Calculated properties

Lu3Ru3GeAs2 in P-6, no. 174 was studied in DFT-r2SCAN, where its formation energy per atom equals -0.94 eV/atom. RbPS3 in R3m, no. 160 was studied in r2SCAN+rVV10, where its formation energy per atom equals -0.74 eV/atom. SmHfN2Cl in P3m1, no. 156 was studied in DFT-r2SCAN, where its formation energy per atom equals -2.02 eV/atom. Within r2SCAN+rVV10, Nb2PdAl3 in P6_3/mmc, no. 194 is found to have a formation energy per atom of -0.64 eV/atom. Ba2SrCrN3 in P21/m was studied in r2SCAN+rVV10, where its formation energy per atom equals -0.99 eV/atom. Within DFT-r2SCAN, CsTaWO6 in R3m, no. 160 is found to have a formation energy per atom of -2.42 eV/atom. KInBr2 in P4/mmm, no. 123 was studied in r2SCAN+rVV10, where its formation energy per atom equals -1.33 eV/atom. Within r2SCAN+rVV10, CeTiO4 in P4/nbm, no. 125 is found to have a formation energy per atom of -3.52 eV/atom. Within DFT-r2SCAN, YbCu4Cd in F-43m, no. 216 is found to have a formation energy per atom of -0.21 eV/atom. BaPdH2 in P4/mmm, no. 123 was studied in DFT-r2SCAN, where its formation energy per atom equals -0.55 eV/atom. Within DFT-r2SCAN, SnO in P2_1/c, no. 14 is found to have a formation energy per atom of -1.36 eV/atom. Experiment gives SnO (tetragonal, P4/nmm) a formation enthalpy of -286 kJ/mol. Within DFT-r2SCAN, BaPbCl4 in P4/mmm, no. 123 is found to have a formation energy per atom of -2.16 eV/atom. Within DFT-r2SCAN, La2YAu2 in P4/mbm, no. 127 is found to have a formation energy per atom of -0.72 eV/atom. Within DFT-r2SCAN, chalcostibite CuSbS2 in Pnma, no. 62 is found to have a formation energy per atom of -0.32 eV/atom. Measurements on it find a formation enthalpy of -127 kJ/mol (at 298 K, by electromotive force measurements). Within DFT-r2SCAN, ThSnC3 in P-3m1, no. 164 is found to have a formation energy per atom of -0.09 eV/atom. Within r2SCAN+D4, Zr3Te4 in P2/m, no. 10 is found to have a formation energy per atom of -1.02 eV/atom.